| Compound | Symmetry | Case | experimental value | Theory | Remark | Highest zone-center phonon [cm-1] |
|---|---|---|---|---|---|---|
| corundum-type In2S3 | - | strained +3% in shear between [0001] and [1-100] | unstrained In2S3 (tetragonal defect spinel, I41/amd): highest zone-centre phonon = 367 cm⁻¹ (Raman scattering) | HSE | without LO-TO splitting | 350 |
| Ca5Au2O8 | No. 139 | - | - | r²SCAN | without LO-TO splitting | 632 |